Formula; Symmetry; System; Theory; Remark; Result; measured
PtSe; R3m, No. 160; -; HSE06; without LO-TO splitting; highest-frequency Γ mode without LO–TO splitting 242 cm-1; -
BaCu2SiSe2Te2; C2, No. 5; -; PBEsol; -; ΔE_f -0.59 eV atom⁻¹; -
AgCuGa2O4; P-6m2; -3.6% biaxial strain in the (0001) plane; r²SCAN; -; cell volume per atom 10.8 A^3/atom; -
K2CdCl2Br2; I4/mmm, No. 139; -; WC; -; electron effective mass m* 0.46 mₑ; -
MgHfN2; I4_1/amd, No. 141; -; HSE06; -; calculated energy gap 1.80 eV; -
AgAlTe2; I-42d; -; HSEsol; -; calculated energy gap 1.95 eV; band gap = 2.27 eV (300 K, room-temperature measurement quoted from Tell et al.)
BaSr3Cu4Sb4; C2/m, No. 12; -; r2SCAN+SOC; -; electronic density of states near the Fermi level (within about 0.4 eV) 0.172 states/eV per atom; -
marcasite-type FeSe2; -; at 2 GPa; PBEsol; -; elastic Debye temperature θ_D 493.5 K; FeSe2 (Pnnm) at ambient pressure: Debye temperature = 366 K (calorimetric)
Sr3Mn2O8; R-3m, No. 166; -; r²SCAN; -; total magnetic moment per atom 0.31 Bohr magnetons per atom; -
MgNbNi2; P4/mmm; -; HSE06; -; ΔE_f -0.12 eV atom⁻¹; -
KScSTe; R3m; -; HSE06; -; calculated energy gap 1.55 eV; -
Ta3NbW2C3; P3m1; -; PBEsol; -; "electronic density of states near the Fermi level (within about 0.2 eV) 0.354 states/eV per atom; Hill-averaged shear modulus G_H 155.5 GPa; VRH Young's modulus 394.6 GPa; second-order elastic constant C11 505.7 GPa; second-order elastic constant C12 162.8 GPa; second-order elastic constant C13 174.4 GPa"; -
ZrV2O; Cmmm, No. 65; -; PBEsol; -; "electronic density of states near the Fermi level (within about 0.4 eV) 1.006 states/eV per atom; spin polarization around the Fermi energy 2.37 %; ω_max(Γ) of the simulation cell 523.5 cm-1; maximum atom-resolved spin moment 0.145 μ_B"; -
LiCu2AsS4; I-42m; -; HSE06; -; bulk elastic modulus 57 GPa; -
Pt2AgZn; P4/mmm; at 6 GPa; PET-OMat-S (machine-learned potential); without LO-TO splitting; highest-frequency Γ mode without LO–TO splitting 222 cm-1; -
La3AuGa2; P4/mmm, No. 123; -1.5% biaxial strain in the (001) plane; r²SCAN; -; cell volume per atom 26.6 A^3/atom; -
MgCd4O5; I-4, No. 82; -; B3LYP; -; calculated energy gap 1.99 eV; -
YAlGa; P-6m2, No. 187; -; HISS; -; calculated energy gap 0.00 eV; -
BaSrAg2Se3; Cm, No. 8; -; HSE06; -; cell volume per atom 27.4 A^3/atom; -
CuAl7; Cmmm, No. 65; -; PBEsol; -; cell volume per atom 15.4 A^3/atom; -
Ca2PdAu; Fm-3m, No. 225; +0.5% biaxial strain in the (110) plane; r²SCAN; -; "electronic density of states near the Fermi level (within about 0.2 eV) 0.460 states/eV per atom; ⟨v_F⟩ 7.028 10⁵ m/s; strain energy per atom 0.350 meV/atom; average in-plane stress (σ_xx + σ_yy)/2 (tensile > 0) 0.463 GPa"; -
CsAcF4; P4/mmm, No. 123; +3% uniaxial strain along [001]; SevenNet-l3i5 (machine-learned potential); -; cell volume per atom 22.0 A^3/atom; -
SrBi2O4; C2/m, No. 12; -1.5% biaxial strain in the (100) plane; rVV10; -; "strain energy per atom 2.069 meV/atom; average in-plane stress (σ_xx + σ_yy)/2 (tensile > 0) -1.186 GPa"; -
LuHBrI; P6_3mc, No. 186; -; HSE06+BSE; doubtful; "ground-state direct-exciton binding energy 0.487 eV; refractive index at λ = 589 nm from the Bethe–Salpeter equation 2.400"; -
LiAgGa2S4; I-42m; -; vdW-DF2; -; bulk elastic modulus 47 GPa; -
AgInTe2O8; C2/m; +3% biaxial strain in the (001) plane, other dimensions held; HSE06; -; calculated energy gap 2.04 eV; -
SrCuGe; I4_1md, No. 109; -; AM05; -; cell volume per atom 22.4 A^3/atom; -
MgP4; P2_1/c, No. 14; at 7.5 GPa; revTPSS; -; calculated smallest direct gap 0.444 eV; -
hexagonal close-packed Ti; -; -; r²SCAN; without LO-TO splitting; highest-frequency Γ mode without LO–TO splitting 170 cm-1; -
Ga4SeS3; Cm, No. 8; -; r2SCAN+D3(BJ); -; "lattice constant a 15.81 Å; b 3.633 Å; cell length c 6.286 Å; mass density 4.213 g/cc; mean nearest-neighbour distance 2.347 Å; ∠(a, c) of the conventional cell 97.58 deg"; -
Sr2CaAl; P4mm, No. 99; -; vdW-DF; -; "second-order elastic constant C33 24.70 GPa; second-order elastic constant C44 14.95 GPa; isotropic Poisson ratio (VRH) 0.313; longitudinal wave velocity of the polycrystalline aggregate 3.720 km s⁻¹; transverse wave speed c_T in a polycrystalline solid 1.942 km s⁻¹; elastic Debye temperature θ_D 190.1 K"; -
SrZnAsF; P4/nmm, No. 129; -; r²SCAN; -; "lowest Γ-point phonon frequency excluding acoustic modes (imaginary reported as negative) 72.77 cm-1; average lattice thermal conductivity at 300 K 4.350 W/m-K; phonon thermal conductivity perpendicular to the c-axis at 300 K 4.984 W/m-K; c-axis component of the lattice thermal conductivity tensor at 300 K 3.081 W/m-K; Tr(κ_L)/3 at 300 K with zero isotopic mass variance 4.379 W/m-K"; -